- Be4Zn4S7Se [P3m1]: PET-OMat-S (machine-learned potential) second-order elastic constant C44 34.04 GPa
- cobalt aluminum carbide Co6Al2C [P4/mmm]: MACE-MPA-0 (machine-learned potential) second-order elastic constant C44 107.5 GPa, Poisson's ratio (Voigt–Reuss–Hill average) 0.309, vL (polycrystal) 6.647 km/s, transverse acoustic velocity vT in polycrystalline form 3.492 km/s, Debye temperature from elastic constants 527.0 K
- BaHfPCl [R3m]: PET-OMat-S (machine-learned potential) second-order elastic constant C44 19.44 GPa, Poisson's ratio (Voigt–Reuss–Hill average) 0.295, vL (polycrystal) 3.268 km/s, transverse acoustic velocity vT in polycrystalline form 1.761 km/s, Debye temperature from elastic constants 199.1 K
- Si6GeSn5 [P3m1]: PBE (remark: doubtful) second-order elastic constant C44 29.49 GPa, Poisson's ratio (Voigt–Reuss–Hill average) 0.266, Vickers hardness (empirical model) 4.802 GPa, vL (polycrystal) 4.814 km/s, transverse acoustic velocity vT in polycrystalline form 2.718 km/s, Debye temperature from elastic constants 300.7 K
- intermetallic FePd3Ni3Al [P-4m2]: EAM (force field) second-order elastic constant C44 62.41 GPa
- Hg3SeTe2 [I-4m2]: PBEsol second-order elastic constant C44 19.82 GPa, Poisson's ratio (Voigt–Reuss–Hill average) 0.360, vL (polycrystal) 2.821 km/s, transverse acoustic velocity vT in polycrystalline form 1.319 km/s, Debye temperature from elastic constants 138.3 K
- zirconium niobium nitride ZrNb3N4 [R-3m]: PET-MAD-S 1.6 (machine-learned potential) second-order elastic constant C44 159.3 GPa, Poisson's ratio (Voigt–Reuss–Hill average) 0.338, vL (polycrystal) 6.679 km/s, transverse acoustic velocity vT in polycrystalline form 3.307 km/s, Debye temperature from elastic constants 495.0 K
- Pd [Fm-3m]: PBEsol second-order elastic constant C44 76.98 GPa [experimental value: C44 71.6 GPa (single crystal, 298 K)]
- tin arsenide Sn3As4 [P-43m]: revTPSS second-order elastic constant C44 29.81 GPa, Poisson's ratio (Voigt–Reuss–Hill average) 0.266, vL (polycrystal) 3.545 km/s, transverse acoustic velocity vT in polycrystalline form 2.002 km/s, Debye temperature from elastic constants 219.6 K
- HfMo2CN2 [P3m1]: PET-OMat-S (machine-learned potential) second-order elastic constant C44 59.62 GPa, Poisson's ratio (Voigt–Reuss–Hill average) 0.359, vL (polycrystal) 6.133 km/s, transverse acoustic velocity vT in polycrystalline form 2.873 km/s, Debye temperature from elastic constants 435.1 K
- intermetallic Sc2PtPdBi2 [R3m]: SevenNet-0 (machine-learned potential) second-order elastic constant C44 17.09 GPa, Poisson's ratio (Voigt–Reuss–Hill average) 0.407, vL (polycrystal) 3.486 km/s, transverse acoustic velocity vT in polycrystalline form 1.378 km/s, Debye temperature from elastic constants 163.1 K
- intermetallic PtCuAl2 [P3m1]: SevenNet-0 (machine-learned potential) second-order elastic constant C44 28.96 GPa, Poisson's ratio (Voigt–Reuss–Hill average) 0.415, vL (polycrystal) 4.139 km/s, transverse acoustic velocity vT in polycrystalline form 1.581 km/s, Debye temperature from elastic constants 216.2 K
- cesium hafnium tin chloride Cs4HfSnCl12 [R-3m]: PET-OMat-S (machine-learned potential) second-order elastic constant C44 3.82 GPa
- L12 MnNi3: PBEsol second-order elastic constant C44 146.2 GPa, largest local spin magnetic moment μ_spin 3.063 Bohr magnetons [experimental value: ordered moment 3.2 μB (for Mn, ordered alloy)]
- In8Te4Se3S [P3m1]: PET-OMat-S+D3(BJ) (machine-learned potential) second-order elastic constant C44 9.43 GPa, Poisson's ratio (Voigt–Reuss–Hill average) 0.283
- tantalum nitride TaN [P-62m]: PET-OMat-S (machine-learned potential) second-order elastic constant C44 192.6 GPa
- intermetallic NbWRh3Co3 [P-4m2]: SevenNet-0 (machine-learned potential) second-order elastic constant C44 66.25 GPa, Poisson's ratio (Voigt–Reuss–Hill average) 0.391, vL (polycrystal) 4.868 km/s, transverse acoustic velocity vT in polycrystalline form 2.060 km/s, Debye temperature from elastic constants 291.4 K
- Sb2Te3 [R-3m], at 4.5 GPa: SevenNet-0+D3(BJ) (machine-learned potential) second-order elastic constant C44 30.77 GPa
- Zn2SSe [P-4m2]: SevenNet-0 (machine-learned potential) second-order elastic constant C44 35.37 GPa, Poisson's ratio (Voigt–Reuss–Hill average) 0.324, vL (polycrystal) 4.630 km/s, transverse acoustic velocity vT in polycrystalline form 2.363 km/s, Debye temperature from elastic constants 281.8 K
- GaCrP [P-62m]: PET-OMat-S (machine-learned potential) second-order elastic constant C44 39.89 GPa, Poisson's ratio (Voigt–Reuss–Hill average) 0.361, vL (polycrystal) 5.674 km/s, transverse acoustic velocity vT in polycrystalline form 2.648 km/s, Debye temperature from elastic constants 375.4 K
- B2 RuAl [Pm-3m]: RPBE second-order elastic constant C44 121.7 GPa, Poisson's ratio (Voigt–Reuss–Hill average) 0.275, vL (polycrystal) 6.593 km/s, transverse acoustic velocity vT in polycrystalline form 3.674 km/s, Debye temperature from elastic constants 508.1 K [experimental value: Poisson's ratio 0.28 (polycrystal, experimental column of Table 8)]
- ScN [P63mc], on the lattice of InN: PET-MAD-S 1.6 (machine-learned potential) second-order elastic constant C44 54.87 GPa, Poisson's ratio (Voigt–Reuss–Hill average) 0.290, vL (polycrystal) 7.199 km/s, transverse acoustic velocity vT in polycrystalline form 3.918 km/s, Debye temperature from elastic constants 521.3 K [experimental value: unstrained ScN (Fm-3m): Debye temperature 721 K]
- titanium platinum sulfide Ti3PtS8 [R-3m]: PET-MAD-S 1.6 (machine-learned potential) second-order elastic constant C44 20.64 GPa, Poisson's ratio (Voigt–Reuss–Hill average) 0.254, vL (polycrystal) 4.627 km/s, transverse acoustic velocity vT in polycrystalline form 2.658 km/s, Debye temperature from elastic constants 325.5 K
- LaInSeTe [R3m]: MACE-MPA-0 (machine-learned potential) second-order elastic constant C44 19.06 GPa, Poisson's ratio (Voigt–Reuss–Hill average) 0.257, vL (polycrystal) 3.214 km/s, transverse acoustic velocity vT in polycrystalline form 1.838 km/s, Debye temperature from elastic constants 185.4 K